Calculated properties

Measurements on Ni2Si (P63/mmc) find a volume of 10.51 Å³/atom (diffraction). We ran MACE-MPA-0 (machine-learned potential) on tetragonal Ni2Si (I4/mmm, #139) (remark: doubtful) and found that its V/N is 12.6 Å³ per atom.